Q: What does PET-OMat-S (machine-learned potential) give for orthorhombic CoIn6Ni (Pmn2_1)?
A: The bulk modulus B0 is 63 GPa.

Task: estimate the HISS result for Pt5Se8Te2 (P-3m1).
Answer: average DOS within approximately ±0.4 eV of the Fermi level 0.187 states/eV per atom

Task: estimate the SCAN result for monoclinic GeSSeSn (P2_1/m).
Answer: computed VBM–CBM gap 1.01 eV

Task: estimate the PBEsol result for a (100)-oriented film of BaPdRhSb2 (thickness t ≈ 9 Å (ordered-cell indices)).
Answer: average DOS within approximately ±0.2 eV of the Fermi level 0.685 states/eV per atom

Q: What does r2SCAN+rVV10 give for the point defect Ta(Ti) in monoclinic Fe2O5Ti (C2/c) (substitution level 1/4)?
A: The substitutional energy is 0.65 eV.

Task: estimate the evGW0@r2SCAN result for orthorhombic Al2Ga2InSb5 (Imm2).
Answer: computed VBM–CBM gap 1.21 eV

Q: What does r2SCAN give for Te substituting for Br in a sheet of LuOBr (25% Te) (remark: doubtful)?
A: The electron work function is 5.99 eV.

Q: What does HSE06 give for the (010) surface of Sr3In4Ge2 (C2/m) (6.9 Å film) (remark: doubtful: it includes the strain energy of another functional's geometry)?
A: The surface energy σ is 0.72 J/m^2.

Q: What does PET-MAD-S 1.6 (machine-learned potential) give for tetragonal Pt3Rh2 (I4/mmm)?
A: The V/N is 14.7 Å³/atom.

Task: estimate the HSE06 result for the (100) surface of KLiCrO4 (I-4) (13.8 Å film).
Answer: computed VBM–CBM gap 4.52 eV

Q: What does PBEsol give for tetragonal Co4Fe5Ni (P4/m)?
A: The average DOS within approximately ±0.2 eV of the Fermi level is 0.959 states/eV per atom, the spin polarization near the Fermi level is -67.81 %, the modulus of rigidity (Hill average) is 75.12 GPa, the Hill-averaged Young's modulus is 202.0 GPa, the elastic stiffness coefficient c11 is 327.5 GPa and the elastic stiffness coefficient c12 is 119.7 GPa.

Q: What does LAK give for hexagonal BiHfPd (P-62m)?
A: The average DOS within approximately ±0.4 eV of the Fermi level is 0.596 states/eV per atom.

Task: estimate the r2SCAN result for orthorhombic Ag5Ba2Mg5 (Pmmm).
Answer: ρ 5.219 g cm⁻³, mean distance to the closest neighbouring atom 3.000 Å, cell length a 4.670 Å, lattice parameter b 6.108 Å, cell parameter along the c axis 10.43 Å and average distance between Ba and its 18 nearest neighbours 3.720 Å

Task: estimate the MACE-MPA-0 (machine-learned potential) result for monoclinic FeGa2Y8 (C2/m).
Answer: lowest zone-centre optic mode frequency (negative when imaginary) 27.71 cm⁻¹

Q: What does r2SCAN+SOC give for the rhombohedral B2W (11-20) surface (R-3m) (11.7 Å thick layer)?
A: The average DOS within approximately ±0.2 eV of the Fermi level is 0.200 states/eV per atom.

Q: What does LDA give for the tetragonal CoCuPt (100) surface (I4mm) (5.3 Å thick layer)?
A: The total magnetic moment per atom is 0.72 μ_B/atom.

Task: estimate the HSE06 result for orthorhombic CuInTe2 (Pmn2_1).
Answer: computed VBM–CBM gap 0.32 eV
In experiments on CuInTe2 (I-42d), the band gap is 0.95 eV.

Q: What does DSH give for the point defect Fe(Zn) (site 3 of 4) in orthorhombic MgO3Zn2 (Amm2) (substitution level 1/8)?
A: The net spin magnetisation per cell is 4 μ_B and the highest spin moment of any atom is 3.723 μ_B.

Task: estimate the r2SCAN result for the cubic MnRhTe (110) surface (F-43m) (8.6 Å thick layer).
Answer: average DOS within approximately ±0.2 eV of the Fermi level 0.460 states/eV per atom, spin polarization near the Fermi level 62.02 % and highest spin moment of any atom 4.115 μ_B

Task: estimate the r2SCAN+SOC result for W substituting for V in Ti3VC2N2 (P4/mmm) (1 in 4).
Answer: average DOS within approximately ±0.4 eV of the Fermi level 0.419 states/eV per atom

Q: What does HSE06 give for tetragonal GeSi9W5 (I4mm)?
A: The average DOS within approximately ±0.4 eV of the Fermi level is 0.072 states/eV per atom.

Q: What does EAM (force field) give for tetragonal CuNi3Ti12 (I4/mmm)?
A: The bulk modulus B0 is 113 GPa.

Task: estimate the PBEsol+SOC result for the point defect Nb(Ge) in ilmenite-type GeMgO3 (R-3) (substitution level 1/8).
Answer: net spin magnetisation per cell 0.984 μ_B, highest spin moment of any atom 0.638 μ_B and maximum absolute site-resolved orbital moment m_orb 0.006 μ_B

Task: estimate the r2SCAN+rVV10 result for rhombohedral F6MoV (R-3) (remark: doubtful).
Answer: computed largest eigenvalue gap in the neighborhood of the Fermi level 1.076 eV

Task: estimate the HSE06 result for the barite-type BF4K (100) surface (8.6 Å thick layer).
Answer: computed minimum direct band gap 9.350 eV

Q: What does PET-MAD-S 1.6 (machine-learned potential) give for tetragonal Cu2GaInSe4 (I-4)?
A: The heat of formation is -0.47 eV atom⁻¹.

Q: What does r2SCAN+rVV10 give for CoFCl (P21/m)?
A: The V/N is 17.0 Å³/atom.

Task: estimate the MVS result for BaAuAl2Ge (I4mm).
Answer: average DOS within approximately ±0.4 eV of the Fermi level 0.264 states/eV per atom

Task: estimate the PET-OMAD-S (machine-learned potential) result for BaHfAu2Ga2 (P-6m2).
Answer: heat of formation -0.62 eV atom⁻¹

Task: estimate the r2SCAN result for the neutral point defect v(Cu) (7-fold site) in monoclinic Ca3Cu7Ga2 (C2/m) (relative to the pure elements, supercell of 36 atoms).
Answer: ΔEf 0.85 eV

Q: What does PBEsol give for tetragonal BaGe6Ir4 (I-42m) (remark: doubtful: the cell is unstable against strain in DFT)?
A: The elastic stiffness coefficient c11 is 265.6 GPa, the elastic stiffness coefficient c12 is 73.66 GPa, the elastic stiffness coefficient c13 is 93.87 GPa, the elastic stiffness coefficient c33 is 306.3 GPa and the elastic stiffness coefficient c44 is 86.17 GPa.

Task: estimate the MVS result for the orthorhombic HfSr2Te4 (100) surface (Pbam) (8.2 Å thick layer).
Answer: ionization potential (IP) 4.97 eV